Calculated properties

Formula & Space group & System & experiment & Theory & Remark & Result \\
\hline
Y4Al4O11 & P1, no. 1 & - & - & r2SCAN+rVV10 & - & net magnetization 0.00 μB/atom \\
TlIn5S7 & P21/m & temperature: 900, bands: hse06, carriers: holes, doping: 19 & - & AMSET without the carriers' screening of phonons (r2SCAN's bands fitted to HSE06's, with spin-orbit coupling) & - & μ_p at 900 K from AMSET 5 cm2/V·s; μ_h (AMSET, 900 K, second-best axis) 6 cm2/V·s; polar optical phonon (POP) fraction of intrinsic hole scattering at 900 K 96 %; inverse hole lifetime due to polar phonons in the impurity-free crystal at 900 K 449.7 per ps; hole mobility at p = 10¹⁹ cm⁻³ and 900 K (AMSET) 5 cm2/V·s; electrical conductivity σ computed with AMSET for 10¹⁹ cm⁻³ hole doping at 900 K 8 S/cm \\
Ag2Mg2TeO6 & C2/m, no. 12 & - & - & r2SCAN & - & atomic volume 13.8 Å3/atom \\
B2 W0.5Mo0.5 & - & - & - & r2SCAN & - & net magnetization 0.00 μB/atom \\
Ca2BiO4 & Pbam, no. 55 & - & - & r2SCAN+rVV10 & with spin-orbit coupling & decomposition energy (negative if stable) 47 meV/atom \\
YPt4Ag & F-43m, no. 216 & - & - & r2SCAN+rVV10 & - & crystallographic density D_x 15.43 g cm⁻³; decomposition energy (negative if stable) -39 meV/atom; E_coh per atom 6.10 eV atom⁻¹; DOS(E_F) 0.77 per eV per atom \\
Li5Sr2Al5 & Pmmm, no. 47 & - & - & r2SCAN+rVV10 & - & atomic volume 21.0 Å3/atom \\
δ1-MoN & - & - & - & r2SCAN, for the best-conducting or the mean polarisation & above a zero of ε1 at 2.60 eV that is too damped to count & lowest plasmon resonance energy (max-conductivity or avg. polarization) 13.40 eV \\
Zr6FeBi2 & P-62m & (11-20) surface & - & r2SCAN & - & surface energy 1.30 J m⁻² \\
Rh3Pd2 & R-3m, no. 166 & - & - & r2SCAN+rVV10 & - & Drude plasma frequency for E ∥ a 7.50 eV; b-axis plasma frequency 7.50 eV; ω_p (E ∥ c) 5.81 eV; largest principal plasma frequency 7.50 eV \\
RbKTe & P4/nmm & - & - & strained cells' levels (r2SCAN, without spin-orbit coupling) & - & hole deformation potential 2.2 eV \\
LuPt2Si2 & I4/mmm, no. 139 & - & - & r2SCAN & - & E_p,mid/E_p,max of the three principal plasma energies 0.82; total solar absorptance of a smooth, flat surface 41 %; light transmittance τ_v of a layer of thickness 200 nm under daylight illumination 0.00 %; plasmonic FOM (−Re ε/Im ε) at 555 nm 0.06; R(555 nm) 50 %; ΔR between polarizations at 555 nm 11 points \\
OsSe2 & Pa-3, no. 205 & - & formation enthalpy -136 kJ/mol (powder, 298 K, torsion effusion decomposition pressures) & r2SCAN & - & formation energy from the elements -0.27 eV atom⁻¹ \\
ordered Ga0.5Al0.5Sb & P-4m2, no. 115 & temperature: 300, mass of: Ga, mass: 114.8 & - & Boltzmann equation in r2SCAN+rVV10, with Ga's mass set to 114.8 & - & Tr(κ_ph)/3 at T = 300 K from the phonon Boltzmann equation at the r2SCAN level, with one atomic species assigned a different mass 22.58 W/m-K; phonon thermal conductivity κ_ph in the highest-κ direction at 300 K, from the Boltzmann equation with r2SCAN and a modified mass for one element 23.74 W/m-K; κ_lat along the lowest-conductivity axis (T = 300 K, BTE, r²SCAN, mass of one atomic species changed) 20.24 W/m-K; lattice thermal conductivity anisotropy κ_max/κ_min at 300 K with one element's mass changed (BTE, r2SCAN) 1.17; r2SCAN BTE isotope-pure κ_ph at T = 300 K, averaged over directions, with one element assigned a different mass 23.11 W/m-K; r²SCAN BTE mode-averaged phonon linewidth normalized by frequency at 300 K with mass substitution on one element 0.40 % \\
MgTe2O5 & Pbcn & start: r²SCAN & - & G0W0 from r2SCAN & - & lowest direct r2SCAN+G0W0 bandgap 4.14 eV; r2SCAN-based G0W0 direct–fundamental gap difference 0.00 eV \\
CdGaAsS & R3m & - & - & r2SCAN & - & lattice contribution to the thermal conductivity along a at 300 K (Boltzmann transport, r2SCAN functional) 14.62 W/m-K; b-axis κ_l at T = 300 K obtained by solving the BTE with the r²SCAN functional 14.62 W/m-K; lattice thermal conductivity along the c axis at 300 K (BTE, r2SCAN) 12.13 W/m-K; mean free path above which phonons carry half of the heat at 300 K (Boltzmann transport, r²SCAN) 106.8 nm; average lattice thermal conductivity κ_L at 300 K without isotope scattering (Boltzmann transport equation, r2SCAN) 14.25 W/m-K; 4ph scattering rate Γ_4ph normalised by the total rate for heat-carrying modes at 300 K (BTE with r2SCAN force constants) 16.0 % \\
TlSeS(0 1 0) slab & C2, no. 5 & - & - & r2SCAN+rVV10 & perhaps lowered by a distortion & surface energy 0.32 J m⁻² \\
ordered Hf0.5Zr0.5(10-12) slab & P-6m2, no. 187 & - & - & r2SCAN & - & surface energy 1.98 J m⁻² \\
TaMo3 & Pm-3n, no. 223 & - & - & r2SCAN & - & atomic volume 16.5 Å3/atom \\
VS3 & P2_1/m, no. 11 & - & - & Boltzmann equation in r2SCAN+rVV10 & - & off-diagonal fraction κ_OD/κ_L at 300 K (BTE, r2SCAN) 1.80 %; r2SCAN+vdW average phonon linewidth-to-frequency ratio at 300 K 2.0 % \\
Ag3Pb2Cl7 & Cmc2_1, no. 36 & - & - & r2SCAN+rVV10 & - & atomic volume 24.4 Å3/atom \\
NaAs(1 0 0) slab & P2_1/c, no. 14 & - & - & r2SCAN+rVV10 & - & surface energy 0.32 J m⁻² \\
polar orthorhombic HfO2 & Pca2_1, no. 29 & - & HfO2 (monoclinic, P21/c): smallest direct gap 5.61 eV (powder, 300 K, diffuse reflectance); HfO2 (phase not stated): band gap 5.8 eV (approximate) & HSE06 & - & computed minimum vertical gap between the valence and conduction bands 6.33 eV; computed electronic band gap E_g with SOC included 6.05 eV \\
KGa3 & I-4m2, no. 119 & - & - & a fit to the RPA's screening (on r2SCAN's bands) & - & screening wave vector 1.13 Å⁻¹ \\